crystal  space group  case  theory  remark  formation energy [eV per atom]  observed
NiAg₆  I4/mmm, no. 139  -  DFT-HSE06  doubtful: it includes the strain energy of another functional's geometry  0.13  -
VMnNi2  I4/mmm  -  r2SCAN+rVV10  doubtful  -0.23  -
SrCdCu₂As₂  P-3m1, no. 164  -  DFT-r2SCAN  -  -0.50  -
Cd4SnTe5  R-3m  -  SevenNet-l3i5 (machine-learned potential)  -  -0.29  -
Sr₂SnF₈  C2/m, no. 12  -  DFT-r2SCAN  -  -3.58  -
BaFe₄O₇  P6₃/m, no. 176  -  DFT-r2SCAN  not the ground state  -1.84  -
Ba₄Bi₂S  I4/mmm, no. 139  -  mBEEF  -  -1.36  -
potassium pentaselenide  C2/m, no. 12  -  DFT-HSE06  -  -0.62  -
La₆Bi₃PSe₂  C2/m, no. 12  -  DFT-PBEsol  -  -1.46  -
Pt₄GeTe₅  R-3m, no. 166  -  DFT-r2SCAN  -  -0.16  -
Co₂IrNi₂Al₅  Amm2, no. 38  -  vdW-DF-cx  doubtful: it includes the strain energy of another functional's geometry  -0.67  -
Co₅Ti₆  Immm, no. 71  -  TM  doubtful: it includes the strain energy of another functional's geometry  -0.27  -
Cu₂NiSn  P4/mmm, no. 123  -  LAK  doubtful: it includes the strain energy of another functional's geometry  0.08  Cu2NiSn (alloy, Fm-3m): formation enthalpy -56.39 kJ/mol, or -0.1461 eV/atom (298 K, tin solution drop calorimetry)
PdAuAg₂Sn₆  P2, no. 3  -  DFT-r2SCAN  -  0.00  -
HfZr3P4  P-3m1  P-3m1 order with 20% unlike pairs  PET-OMAD-S (machine-learned potential)  -  -1.45  -
HfRu₅Si₄  P4/mmm, no. 123  -  SOGGA  -  -0.76  -
CoNi  C2/m, no. 12  -  DFT-r2SCAN  -  -0.01  -
CoAu₃Ta₄  P-3m1, no. 164  -  DFT-HSE06  -  0.56  -
LaYAl₂O₆  Pmma, no. 51  Pmma-ordered, unlike-pair fraction 67%  DFT-r2SCAN  -  -3.66  -
C12H12F12  P-1  -  SCAN  doubtful: it includes the strain energy of another functional's geometry  -0.91  -
IrAgCu₂Al₄  P3m1, no. 156  -  rSCAN  doubtful: it includes the strain energy of another functional's geometry  -0.39  -
Ti₃Co₅  P4/mmm, no. 123  -  DFT (LDA)  doubtful: it includes the strain energy of another functional's geometry  -0.23  -
Nb3MoC4  R-3m  -  vdW-DF-cx  doubtful: it includes the strain energy of another functional's geometry  -0.49  -
TiOBr  Pmmn  -  DFT-r2SCAN  doubtful: it includes the strain energy of another functional's geometry  -2.41  -